LiBr (space group I4/mmm), on the lattice of LiCl by HSE06@PBE -> calculated E_g^dir 6.233 eV [experimental value: unstrained LiBr (NaCl structure, Fm-3m): band gap = 7.6 eV]
CaMg₂Bi₂ (space group P3̄m1), ε_[11̄00] = -1%, uniaxial by r2SCAN0 -> calculated E_g^dir 2.137 eV
ScAlN₂ (space group P3m1) by WC -> calculated E_g^dir 3.032 eV
h-BN, +1% (0001) biaxial strain by PBE -> calculated E_g^dir 3.380 eV [experimental value: BN (hexagonal (layered), P63/mmc): smallest direct gap = 6.42 eV (film, 300 K, photocurrent excitation spectroscopy)]
AlInO₃ (space group P6₃/mmc), lattice fixed to that of ScInO₃ by LDA -> calculated E_g^dir 1.683 eV
AgSbSe₂ (space group P3m1) by PBEsol -> calculated E_g^dir 0.457 eV
In₂GaAlSe₆ (space group R3) by r2SCAN+rVV10 -> calculated E_g^dir 0.415 eV
rutile TiO₂, lattice fixed to that of MoO₂ by HSE06 -> calculated E_g^dir 3.055 eV [experimental value: unstrained TiO2 (rutile, P42/mnm): smallest direct gap = 3.2 eV]
pyrochlore Y₂Hf₂O₇, -2% (001) biaxial strain by PBEsol -> calculated E_g^dir 2.971 eV
CdZnTe₂ (space group P3m1), 6 GPa by HSE06@PBE -> calculated E_g^dir 1.929 eV
ZrSnS₄, 2D sheet by PBEsol -> calculated E_g^dir 0.733 eV
NaRb3H4 (space group Pmmm) by HSE06@PBE -> calculated E_g^dir 3.339 eV
InGa₃Te₂Se₂ (space group P3m1), ε_[0001] = +2%, uniaxial by HSE06@PBE -> calculated E_g^dir 0.537 eV
zinc-blende SiGe (space group F-43m), -1.5% biaxial strain in the (001) plane by HSE06 -> calculated E_g^dir 2.653 eV
Na2O (space group Pn-3m) by PBE -> calculated E_g^dir 0.625 eV
GeSb₂Se₄ (space group I4̄m2), 6 GPa by revPBE (remark: doubtful: the gap is so narrow that the bands may be crossed or inverted) -> calculated E_g^dir 0.165 eV
GeSe, 2D sheet, +3% uniaxial strain along the shortest lattice vector by PBE (remark: doubtful: the k-points may have missed a band edge, or a crossing of bands) -> calculated E_g^dir 0.982 eV
GeSiO₄ (space group Cmmm) by WC -> calculated E_g^dir 3.046 eV
Ga₃Al₃AsP₅ (space group P1), sheared by +3% between the [100] and [001] axes by SCAN -> calculated E_g^dir 1.723 eV
chalcopyrite AgAlS₂ by r2SCAN -> calculated E_g^dir 2.518 eV [experimental value: band gap = 3.13 eV (chalcopyrite)]
GeBi2Sb2Te7 (space group P-3m1), -3% uniaxial strain along [11-20] by HSE06@PBE (remark: doubtful: the step to a band edge, which was taken from another method's bands, may not hold here) -> calculated E_g^dir 0.312 eV
Sc2BiO4Br (space group P4/mmm) by GW (G₀W₀@PBEsol) -> calculated E_g^dir 3.876 eV
AlP (space group Pa3̄), lattice fixed to that of AlAs by HSE06 -> calculated E_g^dir 1.562 eV [experimental value: unstrained AlP (F-43m): smallest direct gap = 3.56 eV (300 K)]
KLaHf2O6 (space group Amm2), started as Amm2 by HSE06@PBE -> calculated E_g^dir 5.880 eV
Cs₂PbCdBr₆ (space group Pmm2) by HSE06@PBE -> calculated E_g^dir 2.385 eV
GeSi₇ (space group P4̄3m) by LDA -> calculated E_g^dir 0.260 eV
PbSnI₄, 2D sheet by HSE06 -> calculated E_g^dir 3.223 eV
WMo₃O₁₂, 2D sheet, uniaxial strain of +0.5% in the sheet plane, transverse to the shortest primitive vector by PBEsol (remark: doubtful: the gap is so narrow that the bands may be crossed or inverted) -> calculated E_g^dir 0.956 eV
HgZnS2 (space group P63mc), +0.8% uniaxial strain along [11-20] by WC -> calculated E_g^dir 0.476 eV
LaYAl2O6 (space group P4/mmm), at 10 GPa by PBE0@PBE -> calculated E_g^dir 6.099 eV
CoI2 (space group C2/m) by r2SCAN+rVV10 -> calculated E_g^dir 0.674 eV
Sb₂S₃, 2D sheet, uniaxial strain of +2% in the sheet plane, transverse to the shortest primitive vector by HSE06 -> calculated E_g^dir 2.048 eV